DFT results

According to LDA, monoclinic Pt-Sn compound Pt₅Sn (C2/m, monoclinic) has an average DOS within approximately ±0.2 eV of the Fermi level of 0.766 states/eV per atom.
According to LDA, SrRuO3 (I4/mcm) (+1% biaxial strain in the (110) plane) has an average DOS within approximately ±0.2 eV of the Fermi level of 0.680 states/eV per atom, a DOS spin polarization near E_F of -9.95 % and a max. atomic spin moment m_s of 0.939 μB. In the lab, SrRuO3 (Pnma) shows an ordered moment of 1.4 μB (for Ru, at a low temperature, by neutron diffraction, on a powder).
According to r²SCAN, Zr2PdNi3In2 (P-4m2) has an average DOS within approximately ±0.2 eV of the Fermi level of 0.716 states/eV per atom.
According to LDA, tetragonal Y-Cu-Al compound YCu₄Al₂ (I4/mmm, tetragonal) has an average DOS within approximately ±0.2 eV of the Fermi level of 0.386 states/eV per atom.
At the HSE06 level, tetragonal Nb-Ti-Mo compound Nb₃Ti₄Mo (P4/mmm, tetragonal) shows an average DOS within approximately ±0.2 eV of the Fermi level of 1.412 states/eV per atom.
According to GAM, TaV2W2Mo (Amm2) has an average DOS within approximately ±0.2 eV of the Fermi level of 0.956 states/eV per atom.
According to r²SCAN, tetragonal Ir-In compound IrIn₆ (P4/mmm, tetragonal) (-3% (001) biaxial strain, out-of-plane dimension fixed) has an average DOS within approximately ±0.2 eV of the Fermi level of 0.443 states/eV per atom and an average of the two in-plane principal stresses (tension taken as positive) of -4.870 GPa.
At the HSE06 level, rhombohedral La₂NiSi (lanthanum nickel silicide) (R3m, rhombohedral) (cell parameters taken from La₂NiGa) (remark: doubtful: it relaxed to a cell whose proportions differ from the given one's by over 8%) shows an average DOS within approximately ±0.2 eV of the Fermi level of 0.614 states/eV per atom and a Fermi-surface average of v_F of 2.105 10⁵ m/s.
At the LDA level, orthorhombic BaSr₃SiGe₃ (Pmm2, orthorhombic) shows an average DOS within approximately ±0.2 eV of the Fermi level of 0.353 states/eV per atom.
According to r²SCAN, cubic Co-Ni-Mn compound Co₃NiMn₄ (Im-3m, cubic) has an average DOS within approximately ±0.2 eV of the Fermi level of 0.625 states/eV per atom, a DOS spin polarization near E_F of 81.50 % and a max. atomic spin moment m_s of 3.289 μB.
According to HSE03, cubic Sc-Co-Al compound ScCo₂Al (Fm-3m, cubic) (remark: doubtful: the run may have ended in a false, metastable or unconverged electronic or spin state) has an average DOS within approximately ±0.2 eV of the Fermi level of 0.060 states/eV per atom.
At the rMS-RPBEl level, tetragonal Nb-W-V compound NbW₅V₂ (I4/mmm, tetragonal) shows an average DOS within approximately ±0.2 eV of the Fermi level of 0.522 states/eV per atom.